First-principles data

an ordinary near-interfacial Si–Si bond in a SiO2-on-Si0.75Ge0.25(001) stack (Si0.75Ge0.25 strained to a_∥ = a_Si) (1.6 Å into Si0.75Ge0.25 from interface no. 1, site having 1 O and 3 Si atoms as bonding partners) was studied in HISS (remark: one site in one model; shallow levels aren't counted), where its thermodynamically stable charge state for all Fermi levels in the Si0.75Ge0.25 gap equals 0.00 e.

Within r2SCAN+rVV10, a coherent, periodic (001) multilayer of perovskite-phase SrTiO3 and SrSnO3 (1:1 cation-layer sequence, relaxed to zero stress, P1, a_pc ≤ b_pc) (remark: not checked against measurements; functionals disagree on how polar it is; its symmetry isn't settled; omits the quantum motion that keeps real SrTiO3 non-polar) is found to have an average Ti polar off-centering along a of 0.060 Å, an average Ti polar off-centering along b of 0.058 Å and a c component of the average Ti polar displacement of 0.001 Å.

Ga on As's site near the interface of pseudomorphic Al0.25Ga0.75As on GaAs(001) (4.9 Å into Al0.25Ga0.75As from interface no. 1, site having 1 Al and 3 Ga atoms as bonding partners) was studied in TASK (remark: one site in one model; the same calculation in HSE06 missed its lab check), where its effective correlation energy U_eff at charge state 0 equals 0.49 eV and its effective correlation energy U_eff at charge state -1 equals 0.36 eV.

Within DFT-r2SCAN, NiSi (space group Pnma) (MnP-type structure, axes b < a < c) is found to have a Bader charge of Ni (on the site beside 6 Si and 4 Ni) of -0.56 e and a Bader charge of Si (on the site beside 6 Ni and 2 Si) of 0.56 e.

Co3B (space group Pnma) was studied in RPBE//rev-vdW-DF2 (remark: only collinear orders in a small cell were searched), where its net magnetisation per formula unit equals 3.57 Bohr magnetons and its maximum atomic magnetic moment μ_max equals 1.23 Bohr magnetons. When it is measured, the ordered moment is 1.116 μB (for Co, saturation magnetization).

Within LAK + Landauer transport, sulfur at a Σ5 coincidence-site-lattice symmetric tilt boundary in fcc Rh, (210) plane and [001] tilt axis (interstitially segregated, 1.24 solute atoms per square nanometre) (remark: the same calculation in r2SCAN missed its lab check on pure metals' clean boundaries; may not be converged) is found to have a RA_doped − RA_clean of 0.042 fΩ m², a resistance-area product of 0.344 fΩ m², an average electron reflection coefficient of 44.9 % and a Landauer conductance per unit cross-sectional area of 1.306 ×10¹⁵ S/m².

Within PBEsol (partly with r2SCAN force constants) + T-matrix and Boltzmann transport, Mg replacing B (Mg_B) in c-BN (defect charge -1, carrier-phonon scattering not included) (remark: the same calculation in r2SCAN missed its lab check on dopants that give free carriers; the defect's scattering is probably a little low) is found to have a lattice thermal conductivity at room temperature for a defect concentration of 1 × 10¹⁷ cm⁻³ of 866 W m⁻¹ K⁻¹, a κ_L at room temperature with 1 × 10¹⁸ defects/cm³ of 840 W m⁻¹ K⁻¹, a k_L (300 K, defect conc. 1e19 cm⁻³) of 702 W m⁻¹ K⁻¹, a lattice thermal conductivity (LTC) with 1 × 10^20 defects/cm^3 at room temperature of 401 W m⁻¹ K⁻¹ and a phononic thermal conductivity at room temperature with 1 × 10²¹ defects per cubic centimetre of 157 W m⁻¹ K⁻¹.

a free-standing (111) slab of cubic (Fm-3m) HfO2 with 5 cation layers (adsorbate density 2 H2O/44 Å² on each face) was studied in PBEsol on r2SCAN+rVV10 geometries (remark: the same calculation in r2SCAN+rVV10 missed its lab check; the film left that phase as it relaxed, and what it became depends on the search; the bare film was held to its symmetry), where its binding energy per adsorbed H2O relative to the pristine film (negative for favorable binding) equals -1.473 eV.

C replacing P (C_P) in c-BP (defect charge -1, carrier-phonon scattering not included) was studied in HSE06 (partly with r2SCAN force constants) + T-matrix and Boltzmann transport (remark: the same calculation in r2SCAN missed its lab check on dopants that give free carriers; from a small supercell, whose images affect the defect strongly), where its defect density threshold for 10% suppression of κ_ph at room temperature equals 2.7e+19 per cm³ and its defect density threshold for 50% suppression of κ_ph at room temperature equals 4.3e+20 per cm³.

Within r2SCAN+rVV10, the reaction B(C2H5)3(g) → B(C2H5)2* + C2H5* (dissociative adsorption; B(C2H5)2 goes to the N atom and C2H5 to the Ga atom) at two bonded surface atoms (bare Ga and bare N) on clean (10-10) face of GaN (A = 1.32 nm² per surface cell) (remark: this method missed its lab check on barriers; no saddle was found; the barrier from the intact adsorbed state is unknown) is found to have an activation energy relative to the initial point of the path of 0.00 eV.

Within PBEsol + Landauer transport, the interface between fcc Al(111) and MnP-type NiSi(010) (written bottom/top, 4:1 surface unit cells matched, mismatch strain up to 2.2%, each crystal twisted by 14° from the previous one (close-packed rows)) (remark: the same calculation in r2SCAN missed its lab check on sharp joins of pure metals; an idealized interface) is found to have a resistance-area product of 1.01 fΩ m², a mean probability of electron backscattering into the lower Al for incidence from that side of 69.3 %, a ⟨R⟩ from the top NiSi side of 20.6 % and a Landauer conductance per unit cross-sectional area of 0.4446 ×10¹⁵ S/m².

The reaction [C2H3O2]* + MoO2Br2 → Br* + [C2H3O2]MoO2Br at a full inhibitor layer of acetic acid (bound by AcOH + OH* → C2H3O2* + H2O; 3.4 per nm²), less one molecule per cell, on OH-terminated amorphous SiO2 (4.1 OH nm⁻²) (10 Pa gas pressure, 1.45 nm² cell) was studied in transition-state theory on rev-vdW-DF2//r2SCAN+rVV10 (remark: not checked against measurements; one patch of a glass that a learned potential made; the slab has a lower form; with estimated vibrations), where its log10 of the surface reaction rate constant relative to the adsorbed state, k in s⁻¹, T = 400 °C equals 0.2.